DFT results

## In3Al4P4Sb3 (space group R3m)
MACE-MPA-0 (machine-learned potential) results
volume: 26.2 Å³/atom

## TiNi4Si5 (space group P4/mmm)
PET-OMat-S (machine-learned potential) results
frequency of the lowest Γ-point optical mode (negative values denote imaginary frequencies): 30.31 cm^-1

## V3Re4Si (space group Pmmm, No. 47), on the lattice of V3Mn4Si
DFT (r2SCAN) results
average nearest-neighbor distance ⟨dNN⟩: 2.578 Å
mean distance between the Re site and its first-shell neighbors: 2.653 Å

## Co4Fe3Ni (space group P-4m2, No. 115), at 3 GPa
hybrid DFT (HSE06) results
net magnetization: 2.06 μ_B/atom

## Pb2NiO3F (space group P4/nmm, No. 129)
DFT (r2SCAN) results
ΔHf: -1.38 eV/atom

## Ca3Sc3Sn2TaO14 (space group P321), at 12 GPa
hybrid DFT (HSE06) results
calculated energy gap: 4.89 eV

## NiAuIn (space group Imma), -0.8% uniaxial strain along [010]
DFT (r2SCAN) results
DOS near EF (about ±0.2 eV): 0.448 states/eV per atom
strain energy per atom: 0.313 meV per atom
longitudinal stress in uniaxial tension (+) or compression (−): -0.559 GPa

## WCo2 (space group C2/m, No. 12)
HISS results
calculated energy gap: 0.00 eV

## Rb2CuPo2 (space group Ibam), +1.5% biaxial strain in the (001) plane
DFT-PBEsol results
DOS near EF (about ±0.2 eV): 0.852 states/eV per atom
strain energy per atom: 1.551 meV per atom
average of the two in-plane principal stresses (tension taken as positive): 0.457 GPa

## AgInTe2 (space group I-42d, No. 122)
PBEsol+D3 results
volume: 31.7 Å³/atom
experiment: volume 33.02 Å³/atom (diffraction)

## CaTa7O9 (space group P4/mmm)
DFT (r2SCAN) results
density: 11.34 g cm⁻³
average nearest-neighbor distance ⟨dNN⟩: 2.117 Å
lattice constant a: 4.174 Å
c-axis lattice parameter: 12.20 Å
mean bond length between the Ca site and its 12 nearest neighbours: 2.838 Å

## Sr4PbTe5 (space group I4/mmm, No. 139)
DFT (LDA) results
remark: doubtful
harmonic mean of the directional hole effective masses: 0.188 mₑ

## BaGe3Te4 (space group Pm)
hybrid DFT (HSE06) results
lattice constant a: 4.586 Å
length of lattice vector b: 4.305 Å
c-axis lattice parameter: 13.03 Å
density: 5.630 g cm⁻³
average nearest-neighbor distance ⟨dNN⟩: 2.819 Å
cell angle beta (conventional cell): 97.06 deg

## C10H14O4Pt (space group P-1), -2.4% biaxial strain in the (001) plane, other dimensions held
HSE06+D3 results
electron effective mass m*: 2.36 mₑ

## Y2Ni3SnGe4 (space group P-4m2)
DFT-PBEsol results
volume: 16.9 Å³/atom

## YPo (space group R-3m, No. 166)
DFT-PBEsol results
density: 8.094 g cm⁻³
average nearest-neighbor distance ⟨dNN⟩: 3.127 Å
lattice constant a: 4.383 Å
c-axis lattice parameter: 11.02 Å
mean bond length between the Y site and its 6 nearest neighbours: 3.127 Å

## In2AlP2As (space group I4/mmm, No. 139)
PET-OMAD-S (machine-learned potential) results
B0: 81 GPa

## Mn5Ir4 (space group I4/mmm, No. 139)
HSE12s results
remark: not the ground state; doubtful
volume: 15.4 Å³/atom

## IrYF6 (space group R-3)
SevenNet-0 (machine-learned potential) results
frequency of the lowest Γ-point optical mode (negative values denote imaginary frequencies): 92.95 cm^-1

## KMgBiF6 (space group P312, No. 149), at 3 GPa
DFT-PBEsol results
harmonic mean of the directional hole effective masses: 4.350 mₑ

## NiMn2TiO6 (space group R3)
hybrid DFT (HSE06) results
ΔHf: -2.16 eV/atom

## NiIn5 (space group I4/mcm, No. 140)
MACE-MPA-0 (machine-learned potential) results
frequency of the lowest Γ-point optical mode (negative values denote imaginary frequencies): 39.63 cm^-1

## MgSnO2 (space group Pmmn, No. 59)
HSE06@PBE results
calculated energy gap: 2.43 eV

## BaFeS2O8 (space group P-3m1), +0.75% uniaxial strain along [0001]
hybrid DFT (HSE06) results
max. atomic spin moment ms: 3.650 Bohr magnetons
strain energy per atom: 0.149 meV per atom
longitudinal stress in uniaxial tension (+) or compression (−): 0.434 GPa

## WCo2Pt (space group I-4m2, No. 119), spins alternating (001) planes
RPA@PBEsol results
remark: doubtful: it includes the strain energy of another functional's geometry
ΔE vs. the FM-initialized calculation: 2.36 meV per Co atom

## KZnCoH6 (space group P312, No. 149)
DFT (r2SCAN) results
volume: 10.6 Å³/atom

## Ag2CuSnTe4 (space group C2, No. 5)
DFT (r2SCAN) results
volume: 30.9 Å³/atom

## Y2PtZn (space group P4/mmm, No. 123)
r2SCAN+rVV10 results
DOS near EF (about ±0.2 eV): 0.530 states/eV per atom
mean Fermi speed: 5.162 10⁵ m/s

## SrV10O15 (space group Cmce), +1% uniaxial strain along [010]
MACE-MPA-0 (machine-learned potential) results
remark: doubtful: it relaxed to a cell whose proportions differ from the given one's by over 8%
strain energy per atom: 0.524 meV per atom
longitudinal stress in uniaxial tension (+) or compression (−): 1.524 GPa

## CsScMnI6 (space group P312, No. 149), -1.5% biaxial strain in the (0001) plane
DFT-PBEsol results
net magnetization: 0.56 μ_B/atom

## Nb7Cu (space group I4/mmm, No. 139)
vdW-DF3-opt1 results
volume: 17.0 Å³/atom

## KNbO3 (space group Amm2, No. 38), at 7.5 GPa
DFT-PBEsol results
remark: doubtful
harmonic mean of the directional hole effective masses: 1.418 mₑ